Calculated properties

formula  symmetry  system  theory  remark  result  expt.
D03 Fe3Al  -  -  GGA-PBEsol  -  ρ 7.121 g/cm^3; mean nearest-neighbour distance 2.451 Å; unit cell dimension a 5.661 Å; average Fe-site bond length (8 nearest neighbors) 2.451 Å  density 6720 kg/m³ (DO3, nominal Fe3Al, alloy listed with about 2.5 wt% Cr and 1 wt% Nb), a = 5.792 Å (BiF3 type (D03))
CoPdSi  P4/nmm  -  GGA-PBEsol  -  volume per atom 12.4 Å³ per atom  -
MgBiO3  R3  -  GGA-PBEsol  without LO-TO splitting  highest-frequency Γ mode without LO–TO splitting 578 cm⁻¹  -
NbPt3Zn2  P4/mmm, No. 123  -  GGA-PBEsol  -  volume per atom 14.6 Å³ per atom  -
TaInSe2  P-6m2, No. 187  -  PET-MAD-S 1.6 (machine-learned potential)  -  formation energy per atom -0.74 eV/atom  -
hexagonal MnCoGe  P63/mmc  -  GGA-PBEsol  -  frequency of the lowest Γ-point optical mode (negative values denote imaginary frequencies) 98.75 cm⁻¹  -
CsK4CuO2Se  P4/mmm, No. 123  uniaxially strained by +0.75% along [001]  GGA-PBEsol  -  computed bandgap 1.12 eV  -
SrAg2S2  I41/amd, No. 141  uniaxial [110] strain of +2%, laterally clamped  LAK  -  computed direct band gap 2.709 eV  -
RbKCl2  Fm-3m, No. 225  -  GGA-PBEsol  without LO-TO splitting  highest-frequency Γ mode without LO–TO splitting 132 cm⁻¹  -
NbFe2In  Fm-3m  -  GGA-PBEsol  without LO-TO splitting  highest-frequency Γ mode without LO–TO splitting 255 cm⁻¹  -
AlSc3O6  R3, No. 146  -  MACE-MPA-0 (machine-learned potential)  without LO-TO splitting  highest-frequency Γ mode without LO–TO splitting 642 cm⁻¹  -
PtNi2Ge4  R-3m, No. 166  -  HSE06  -  frequency of the lowest Γ-point optical mode (negative values denote imaginary frequencies) 64.46 cm⁻¹  -
Re5Ga  Cmmm, No. 65  (100) in-plane biaxial strain of +3%, no out-of-plane cell relaxation  r²SCAN  -  frequency of the lowest Γ-point optical mode (negative values denote imaginary frequencies) 23.23 cm⁻¹  -
orthorhombic Cu2GeSe3  -  -  PET-MAD-S 1.6 (machine-learned potential)  -  volume per atom 21.6 Å³ per atom  Cu2GeSe3 (Cc): volume 21.48 Å³/atom (293 K, diffraction)
Hf3Te2SeH3I3  Cm, No. 8  -  rVV10  -  volume per atom 22.7 Å³ per atom  -
CsBe4As3  P4/mmm, No. 123  -  GGA-PBEsol  -  incompressibility 50 GPa  -
Li5AgCu4  Cmmm  -1.5% uniaxial strain along [100]  MACE-MPA-0 (machine-learned potential)  -  E(ε) − E(0) 0.368 meV per atom; tension-positive uniaxial stress -0.537 GPa  -
Ti4NiAl  I422  -  rMS-RPBEl  -  formation energy per atom -0.18 eV/atom  -
ZrTi2AgN  P4/mmm, No. 123  uniaxially strained by +1% along [110]  MGGAC  -  computed bandgap 0.00 eV  -
CoNiAgAl  Pmm2, No. 25  -  r²SCAN  -  average DOS within approximately ±0.2 eV of the Fermi level 0.536 states/eV per atom; ⟨vF⟩ 4.295 10⁵ m/s; near-EF spin polarization -47.84 %; max. atomic spin moment ms 1.784 Bohr magnetons  -
Cd4Zn2S3Se3  P3m1, No. 156  -  MACE-MPA-0 (machine-learned potential)  -  Voigt–Reuss–Hill shear modulus 16.51 GPa; isotropic Young's modulus in the Voigt–Reuss–Hill (VRH) scheme 44.48 GPa; elastic stiffness coefficient c11 69.02 GPa; elastic stiffness coefficient c12 39.22 GPa; elastic stiffness coefficient c13 31.71 GPa; elastic stiffness coefficient c33 93.08 GPa  -
SnGeSb2S5  R3m, No. 160  -  vdW-DF3-opt1  -  computed bandgap 0.00 eV  -
Nb2CuCS2  P3m1, No. 156  at p = 5 GPa  GGA-PBEsol  without LO-TO splitting  highest-frequency Γ mode without LO–TO splitting 665 cm⁻¹  -
CsPSSe2  Immm, No. 71  uniaxially strained by -0.8% along [100]  MS1  -  E(ε) − E(0) 0.192 meV per atom; tension-positive uniaxial stress -0.163 GPa  -